Computed values

According to CHGNet 0.3.0 (machine-learned potential), LaIn3 (space group Pm-3m) has a shear modulus (VRH average) of 3.28 GPa, a Young's modulus (Voigt–Reuss–Hill average) of 9.61 GPa, a C11 of 48.44 GPa, a C12 of 43.65 GPa, a C44 of 4.05 GPa and a ν (Hill average) of 0.465. According to DFT-PBE, Zr2MoRu3Si3 (space group Amm2) (remark: doubtful: the average over energy may be far from the value at the Fermi level itself, and can even change the other way) has an average DOS within approximately ±0.2 eV of the Fermi level of 0.585 states/eV per atom. At the DFT-PBEsol level, Hg3B2Ge3C2 (space group P-6m2) shows a ΔEf of 1.00 eV/atom. At the vdW-DF-cx level, Nb2CIn MAX phase (space group P63/mmc) shows a mean atomic volume of 15.5 Å³/atom. At the DFT-r2SCAN level, PdK₂C₂ (space group P3̄m1) shows a calculated E_gap of 1.50 eV. When PdK2C2 (P-3m1) is measured, the optical gap is 2.55 eV (at the absorption edge's inflection point, at an unstated temperature, by diffuse reflectance, on a powder). According to CHGNet 0.3.0 (machine-learned potential), Sn₅MgO₆ (space group Cm) (uniaxially strained by +1.6% along [010]) has an energy difference ΔE with respect to the unstrained lattice of 1.375 meV per atom and a tension-positive uniaxial stress of 1.380 GPa. According to DFT-PBEsol, ZrHfN₂ (space group Pmmn) has a mean atomic volume of 11.6 Å³/atom. According to DFT-HSE06, Na₃H₆TaO₇ (space group R3) (+0.8% (0001) biaxial strain) has a calculated smallest direct gap of 6.210 eV. At the DFT-PBEsol level, tetragonal PbTiO3 (space group P4mm) (+0.75% biaxial strain in the (100) plane) shows a c of 4.241 Å, a ρ of 7.889 g/cm^3, a mean nearest-neighbor separation of 1.994 Å, a distance from titanium to the closest atom in its first coordination shell of 1.768 Å and a maximum distance from Ti to its first-shell neighbors of 1.985 Å. Experiment gives unstrained PbTiO3 (macedonite, tetragonal, P4mm) a density of 7.82 g/cm³ (natural mineral). Experiment gives unstrained PbTiO3 (tetragonal, P4mm) a = 3.902, c = 4.147 Å. According to DFT-PBE, VSSe (space group P6̄m2) has a net magnetization of 0.23 μB/atom. According to DFT-r2SCAN, LiNa₄F₅ (space group I4/mmm) ((001) in-plane biaxial strain of +2%, no out-of-plane cell relaxation) has a calculated smallest direct gap of 7.088 eV. At the DFT-PBE level, SnGeSi₂O₈ (space group P1) shows a mean atomic volume of 18.4 Å³/atom. At the PBE0@PBE level, Sb2Se3 (space group Pnma) (-1% biaxial strain in the (100) plane) shows a calculated E_gap of 1.70 eV. Experimentally, unstrained Sb2Se3 (Pnma) has a band gap of 1.2 eV (300 K). According to DFT-r2SCAN, SnSe (space group Cmcm) (uniaxially strained by -0.5% along [100]) has a harmonic mean of the directional hole effective masses of 0.141 mₑ. Experimentally, unstrained SnSe (orthorhombic, distorted NaCl, Pnma) has a hole mass of 0.15 m_e. According to DFT-PBEsol, Al₃InN₄ (space group P3m1) (external pressure of 6 GPa) has a mean atomic volume of 11.3 Å³/atom. According to PET-OMAD-S (machine-learned potential), InScO₃ (space group R32) (uniaxially strained by -0.8% along [112̄0]) has an energy difference ΔE with respect to the unstrained lattice of 0.465 meV per atom and a tension-positive uniaxial stress of -1.502 GPa. At the Tersoff (force field) level, SiGe (space group Pmma) (+1.2% biaxial strain in the (100) plane) shows an energy difference ΔE with respect to the unstrained lattice of 3.471 meV per atom and an average in-plane stress (tensile positive) of 2.139 GPa. According to DFT (LDA), Ga₂MnTi (space group Cmmm) has a net magnetization of 0.50 μB/atom. According to DFT-PBE, MoN (space group P63mc) (at 8 GPa) has an average DOS within approximately ±0.2 eV of the Fermi level of 0.703 states/eV per atom and a Fermi-surface average of vF of 3.798 10⁵ m/s. At the DFT-r2SCAN level, Al8P2As3Sb3 (space group P3m1) (-2.4% uniaxial strain along [0001]) shows a cell parameter a of 4.118 Å, a c of 26.42 Å, a ρ of 3.714 g/cm^3, a mean nearest-neighbor separation of 2.460 Å, a distance from aluminum to the closest atom in its first coordination shell of 2.351 Å and a maximum distance from Al to its first-shell neighbors of 2.633 Å. According to LAK, a 2D sheet of Sn₃Se₅S (remark: doubtful) has an E_vac − E_VBM of 6.56 eV. At the PW91 level, Au₆Tl₄S₅ (space group P31m) shows a ΔEf of -0.18 eV/atom. At the PET-MAD-S 1.6 (machine-learned potential) level, hexagonal ZnS (-2% (0001) biaxial strain) shows an energy difference ΔE with respect to the unstrained lattice of 7.581 meV per atom and an average in-plane stress (tensile positive) of -3.188 GPa. At the rev-vdW-DF2 level, AlB5N6 (space group Amm2) (at 1 GPa) shows a mean atomic volume of 9.3 Å³/atom. According to DFT-PBE, SrBa₃Si₈ (space group Cmmm) has an average DOS within approximately ±0.4 eV of the Fermi level of 0.485 states/eV per atom. At the DFT-PBEsol level, TiZrSi₄ (space group F222) (uniaxially strained by +1% along [001]) shows an average DOS within approximately ±0.2 eV of the Fermi level of 0.356 states/eV per atom, an energy difference ΔE with respect to the unstrained lattice of 1.795 meV per atom and a tension-positive uniaxial stress of 3.727 GPa. At the DFT-r2SCAN level, γ-CuI (space group F-43m) (-0.75% biaxial strain in the (111) plane) shows a mean atomic volume of 27.5 Å³/atom. In experiments on unstrained CuI (F-43m), the volume is 27.74 Å³/atom (diffraction). At the DFT (LDA) level, Y3Ni13B2 (space group P6/mmm) (at 3 GPa) shows an average DOS within approximately ±0.4 eV of the Fermi level of 0.763 states/eV per atom and a largest atomic spin magnetic moment of 0.001 μB. At the PBE+D3(BJ) level, W₃S₅Se (space group Cm) (+2% (001) biaxial strain) shows a maximum distance from S to its first-shell neighbors of 2.425 Å and a lattice strain perpendicular to the (001) planes of -1.025 %. At the DFT-r2SCAN level, Al₂RhRu (space group Pm) shows a ρ of 8.121 g/cm^3, a mean nearest-neighbor separation of 2.563 Å, a cell parameter a of 5.155 Å, a b-axis lattice constant of 4.210 Å, a c of 7.290 Å and a conventional unit cell angle β of 90.01 degrees. According to DFT-PBEsol, rock-salt ZrN (space group Fm3̄m) (external pressure of 5 GPa) has an average DOS within approximately ±0.2 eV of the Fermi level of 0.322 states/eV per atom, a Fermi-surface average of vF of 10.46 10⁵ m/s, an isotropically averaged Drude plasma energy of 9.041 eV and a direction-averaged resistivity scaling figure of merit (ρ0λ) of 6.504 10⁻¹⁶ Ω m². Experiment gives ZrN (Fm-3m) a plasma energy of 8.08 eV (film, Drude-Lorentz fit to a published dielectric function). According to DFT-PBEsol, NbYO₄ (space group P2₁) has a calculated E_gap of 2.57 eV. In experiments on NbYO4 (monoclinic fergusonite, C2/c), the band gap is 4.56 eV (powder, 300 K, diffuse reflectance).